Computed values

formula & space group & case & theory & remark & result & experiment \\
\hline
HfZrTi2Si8 & Cm & - & LDA & - & N(E) within ~0.4 eV of E$_{F}$ 0.279 states/eV per atom & - \\
indium copper oxide InCu$_{3}$O$_{2}$ & R$\bar{3}$m & neutral In vacancy, 24-atom cell & PBE & - & N(E) within ~0.4 eV of E$_{F}$ 0.178 states/eV per atom & - \\
ordered Al$_{0.25}$In$_{0.75}$ & Pm$\bar{3}$m & - & LDA & - & N(E) within ~0.4 eV of E$_{F}$ 0.457 states/eV per atom & - \\
intermetallic Cu$_{3}$Ni$_{5}$ & I4/mmm & - & PBE & doubtful & N(E) within ~0.4 eV of E$_{F}$ 1.236 states/eV per atom; spin polarization around the Fermi energy -40.90 % & - \\
Si2CGe & Pmn21 & - & PBEsol & - & N(E) within ~0.4 eV of E$_{F}$ 0.130 states/eV per atom & - \\
PtNi$_{3}$GeSi$_{3}$ & Pm & Pd on the Ni site (next to 2 Ge, 4 Ni and 4 Si), 16.7% Pd & r2SCAN & - & N(E) within ~0.4 eV of E$_{F}$ 0.275 states/eV per atom & - \\
titanium cobalt silicide TiCoSi & P31m & - & r2SCAN & - & N(E) within ~0.4 eV of E$_{F}$ 0.632 states/eV per atom & - \\
HfZr$_{3}$CN$_{3}$ & Pmmm & Mo on the Hf site, 1 in 4 & vdW-DF-cx & - & N(E) within ~0.4 eV of E$_{F}$ 0.276 states/eV per atom & - \\
intermetallic WAl$_{5}$ & P6$_{3}$22 & - & LDA & - & N(E) within ~0.4 eV of E$_{F}$ 0.184 states/eV per atom & - \\
CsCl-type SiRu & Pm-3m & Hf substituting for Si, 1 in 16 & MS2 & - & N(E) within ~0.4 eV of E$_{F}$ 0.149 states/eV per atom & - \\
hexagonal diiron phosphide & - & - & revPBE & - & N(E) within ~0.4 eV of E$_{F}$ 0.908 states/eV per atom; spin polarization around the Fermi energy -53.77 %; highest spin magnetic moment among all atomic sites 2.193 Bohr magnetons & ordered moment 0.92 μB (single crystal, for Fe, 77 K, polarized neutron diffraction at liquid-nitrogen temperature) \\
Hf$_{2}$CN & P$\bar{1}$ & Ti on the Hf site (next to 2 C and 4 N), 1 in 16 & r2SCAN & - & N(E) within ~0.4 eV of E$_{F}$ 0.230 states/eV per atom & - \\
intermetallic Au$_{5}$Cd$_{8}$ & I$\bar{4}$3m & neutral Cd vacancy (11-fold site), 26-atom cell & r2SCAN+D3(BJ) & doubtful & N(E) within ~0.4 eV of E$_{F}$ 0.289 states/eV per atom & - \\
AgAl & Pm & - & optB88-vdW & - & N(E) within ~0.4 eV of E$_{F}$ 0.307 states/eV per atom & - \\
ordered In$_{0.5}$Ga$_{0.5}$Sb & Cm & neutral In vacancy (10-fold site), 32-atom cell & PBEsol & - & N(E) within ~0.4 eV of E$_{F}$ 0.425 states/eV per atom & - \\
WN (tungsten mononitride) & P3m1 & neutral B interstitial defect, under +1% of biaxial strain in the (0001) plane, 36-atom cell & PBEsol & - & N(E) within ~0.4 eV of E$_{F}$ 0.433 states/eV per atom & - \\